DFT-PBEsol run on ClP₂SrTa in #46, (001) biaxial strain, ε = +2.4% finished: cell length a = 9.987 Å, b-axis length = 7.107 Å, c-axis lattice parameter = 6.500 Å, theoretical density = 5.269 g/cc, mean nearest-neighbour distance = 2.519 Å, minimum first-shell distance around Sr = 2.950 Å
DFT-r2SCAN run on Ge₁₁Sn in #156 finished: mean atomic volume = 23.9 A^3/atom
DFT-PBEsol run on MoN₅Ti₄ in #12, (001) biaxial strain, ε = -2% finished: mean atomic volume = 9.2 A^3/atom
PBE+U run on GdPtIn4 in Pmma finished: largest local spin magnetic moment μ_spin = 6.960 μ_B
LAK run on rock-salt InN in #225 (remark: without LO-TO splitting) finished: highest optical phonon frequency at Γ = 254 cm⁻¹; vs observed: InN (F-43m): highest zone-centre phonon = 457 cm⁻¹ (film, Raman scattering)
DFT-PBEsol run on AuSb₂ in #225 finished: density of electronic states g(E) within roughly 0.2 eV on either side of the Fermi level = 0.329 states/eV per atom, average Fermi velocity = 11.19 10⁵ m/s, elastic constant C11 = 93.96 GPa, elastic constant C12 = 79.21 GPa, elastic constant C44 = -8.06 GPa
MACE-MPA-0 (machine-learned potential) run on In2GaP3 in Cm, Cm order finished: mean atomic volume = 24.8 A^3/atom
PET-OMAD-S (machine-learned potential) run on LiMgN in Pnma finished: formation energy from the elements = -0.72 eV atom⁻¹
HSE06@PBE run on CsI₆Pb₂Rb in #123 finished: computed band gap = 1.73 eV
DFT-HSE06 run on rock-salt ClLi, +2% uniaxial deformation along [111], cell otherwise fixed finished: computed band gap = 7.47 eV; vs observed: unstrained ClLi (rock-salt, Fm-3m): band gap = 9.5 eV (approximate)
PBE+U run on F₁₂Fe₃Sb in #229 finished: cell length a = 8.073 Å
MACE-MPA-0+D3(BJ) (machine-learned potential) run on C₅Si₄Sn in #160, (0001) biaxial strain, ε = +1.5% finished: energy difference ΔE with respect to the unstrained lattice = 7.361 meV per atom, avg. in-plane stress (+ = tension) = 6.670 GPa
DFT-PBEsol run on InSb-I finished: compression modulus = 44 GPa; vs observed: bulk modulus = 48.3 GPa (zincblende)
WC run on Si₅Sn in #156 finished: formation energy from the elements = 0.10 eV atom⁻¹
DFT-PBEsol run on AlGa₂N₃ in #44, +2% uniaxial deformation along [010] (remark: without LO-TO splitting) finished: highest optical phonon frequency at Γ = 681 cm⁻¹
DFT (LDA) run on Au₄Ni₃ in #8, ferromagnetic configuration finished: magnetization M = 0.14 μB/atom